* NiAs-type NiBi [P63/mmc]: GGA-PBE density of states within about 0.2 eV of the Fermi level 0.628 states/eV per atom, mean Fermi velocity 6.260 10⁵ m/s
* MgZnTi2O6 [Cm]: GGA-PBEsol mean electron effective mass 1.51 electron masses
* HfTiNbN3 [P3m1], -1.6% equibiaxial strain in (0001): GGA-PBE density of states within about 0.2 eV of the Fermi level 0.409 states/eV per atom, energy relative to the unstrained cell 7.702 meV/atom, mean in-plane stress, positive in tension -6.876 GPa
* CsScMo2O8 [P-3m1]: GGA-PBE elastic constant C33 17.31 GPa, elastic constant C44 11.77 GPa, Poisson's ratio (Hill average) 0.232, longitudinal speed of sound in a polycrystal 3.629 km/s, transverse speed of sound in a polycrystal 2.143 km/s, elastic Debye temperature 256.4 K
* InGaSe2 [R3m]: SevenNet-l3i5+D3(BJ) (machine-learned potential) (remark: without LO-TO splitting) highest zone-center phonon frequency 260 cm⁻¹
* GeSi3 [P2/m], +0.8% equibiaxial strain in (001): r²SCAN (remark: without LO-TO splitting) highest zone-center phonon frequency 499 cm⁻¹ [measured: Si0.75Ge0.25 (diamond-type random alloy, Fd-3m): highest zone-centre phonon 502 cm⁻¹ (film, 300 K, Raman scattering)]
* K2PbCuCl6 [Fm-3m]: SevenNet-0 (machine-learned potential) formation energy -1.33 eV per atom
* BiPd [P63/mmc]: GGA-PBE resistivity times mean free path, ρλ (in the basal plane) 9.970 10⁻¹⁶ Ω m², resistivity times mean free path, ρλ (along c) 11.50 10⁻¹⁶ Ω m²